Task: estimate the DFT (PBE) result for AgAu₃ (space group Pm3̄m, cubic).
Answer: bulk modulus 114 GPa

Task: estimate the DFT (PBE) result for MgCdZn₂O₄ (space group Pm, monoclinic).
Answer: bulk modulus 114 GPa

Q: What does PET-OMat-S (machine-learned potential) give for K₂NiAs₂ (space group Cmcm, orthorhombic)?
A: The bulk modulus is 20 GPa.

Q: What does PET-OMAD-S+D3(BJ) (machine-learned potential) give for TeSe₁₁ (space group C2, monoclinic) (remark: doubtful: it relaxed to a cell whose proportions differ from the given one's by over 8%)?
A: The bulk modulus is 47 GPa.

Q: What does SevenNet-0 (machine-learned potential) give for CoPtAuCu (space group Pmm2, orthorhombic)?
A: The bulk modulus is 155 GPa.

Q: What does DFT (PBE) give for GaAlP₂ (space group R3m, rhombohedral)?
A: The bulk modulus is 80 GPa.

Task: estimate the SevenNet-l3i5 (machine-learned potential) result for Ti₂NbVO₈ (space group Cmm2, orthorhombic).
Answer: bulk modulus 196 GPa

Task: estimate the SevenNet-0 (machine-learned potential) result for Fe₂CoNi (space group Cm, monoclinic).
Answer: bulk modulus 110 GPa

Q: What does PET-OMat-S+D3(BJ) (machine-learned potential) give for HfTiSn₂S₈ (space group C2/m, monoclinic)?
A: The bulk modulus is 46 GPa.

Task: estimate the MACE-MPA-0+D3(BJ) (machine-learned potential) result for YScAl₂O₆ (space group R3, rhombohedral).
Answer: bulk modulus 180 GPa

Task: estimate the GFN1-xTB (tight binding) result for InGa₅P₃As₃ (space group P31m, trigonal).
Answer: bulk modulus 66 GPa

Q: What does DFT (PBE) give for Ta₃NbN₄ (space group C2, monoclinic)?
A: The bulk modulus is 330 GPa.

Task: estimate the PET-OMAD-S (machine-learned potential) result for TaNb (space group Pm-3m).
Answer: bulk modulus 160 GPa

Task: estimate the DFT (PBE) result for PbSnSSe (space group R3m, rhombohedral).
Answer: bulk modulus 38 GPa

As measured, ZnO (Fm-3m) has a bulk modulus of 202.5 GPa (powder, 300 K, high-pressure X-ray diffraction).
Q: What does DFT-LDA give for rock-salt ZnO (space group Fm3̄m, cubic)?
A: The bulk modulus is 222 GPa.

Q: What does DFT (PBE) give for ZrV₃ (space group Fm3̄m, cubic)?
A: The bulk modulus is 144 GPa.